Calculated properties

r²SCAN predicts that Na₃Ca₂PaS₆ (space group C2/m, no. 12) has an E_form of -1.97 eV/atom.
r2SCAN+U predicts that LiMgCoF₆ (space group P4₂nm, no. 102) has a mean atomic volume of 10.6 Å³ per atom.
r2SCAN+rVV10 gives C₁₁H₁₁NO₄ (space group P-1, no. 2) an electron effective mass of 21.00 m0.
r2SCAN+U predicts that Ba2NiRuO6 (space group R-3m) has a g(E_F) of 0.64 per eV per atom.
r²SCAN gives LaNbRu (space group P4/nmm, no. 129) an unscreened free-electron (Drude) plasma energy of 4.54 eV, a minimum unscreened plasma energy over polarizations of 4.32 eV, a lowest plasmon excitation energy of 12.19 eV, a solar absorptance α_s (opaque) of 43 %, a T_vis of a 10 nm film of 18 % and an energy width ΔE of the hyperbolic window of 0.00 eV.
r²SCAN predicts that CaLa₃Ag₂ (space group Pmc2₁, no. 26) has a calculated band-gap energy of 0.00 eV.
r²SCAN gives La₂Pd₄InSi₃ (space group P-4m2, no. 115) an intensity reflection coefficient at 450 nm of 42 %, an intensity reflection coefficient at 550 nm of 52 %, an intensity reflection coefficient at 633 nm of 53 % and an intensity reflection coefficient at 650 nm of 54 %.
r²SCAN gives rock-salt scandium mononitride (space group Fm-3m, no. 225) a modulus of elasticity in shear of 169 GPa, an E-modulus of 401 GPa, a Poisson's ratio of 0.19, a mass per unit volume of 4.30 g/cm³, a bulk modulus under hydrostatic loading of 213 GPa and a universal anisotropy factor A_U of 0.03. In the lab, ScN (Fm-3m) shows a density of 4.298 g/cm³ (X-ray) and a bulk modulus of 221 GPa (powder, synchrotron XRD in a diamond anvil cell to 53.9 GPa).
r²SCAN gives PrNiGe₃ (space group Cmmm, no. 65) a ħω_p of 3.89 eV, a square root of the mean-square Fermi velocity of 6.52 ×10⁵ m/s, a λ × ρ_0 of 22.5 ×10⁻¹⁶ Ω m², a smallest principal plasma frequency of 2.43 eV, a maximum Drude plasma frequency of 4.54 eV and a best-axis ρλ of 16.7 ×10⁻¹⁶ Ω m².
r2SCAN+rVV10 gives MgInGaSe₄ (space group I-4, no. 82) an electric field gradient V_zz at Se of -20.4 ×10²¹ V/m² and a (V_xx − V_yy)/V_zz at the Se site of 0.71.
r²SCAN gives 27H-SiC (space group P3m1) an elastic constant C11 of 524 GPa, an elastic constant C12 of 110 GPa, an elastic constant C13 of 51.5 GPa, an elastic constant C33 of 575 GPa, an elastic constant C44 of 174 GPa and an elastic constant C14 of -6.3 GPa.
r²SCAN predicts that AgRh(SO₄)₂ (space group C2/m, no. 12) has an n-type DOS effective mass of 5.3 m0, an effective conduction band density of states (300 K) of 3e+20 per cm³, a splitting between the lowest and second-lowest conduction bands of 0.47 eV, a hole effective mass of 2.4 m0, a hole density-of-states effective mass of 5.0 m0 and a N_V (300 K) of 2.8e+20 per cm³.
r²SCAN gives ErIrSn (space group P-62m, no. 189) an incompressibility of 134 GPa.
r²SCAN predicts that CrFe2GaC (space group P4/mmm) has a nearest-neighbour Fe–C distance of 1.91 Å, a nearest-neighbour Cr–C distance of 1.94 Å and a nearest-neighbour Cr–Ga distance of 2.70 Å.
r²SCAN gives Ge2SiO6 (space group C2/c) a mass per unit volume of 3.30 g/cm³.
r²SCAN gives Ba₂PtAu (space group Fm-3m, no. 225) a Re ε_r at 633 nm wavelength of 9.9 and an imaginary dielectric function ε_2(633 nm) of 6.6.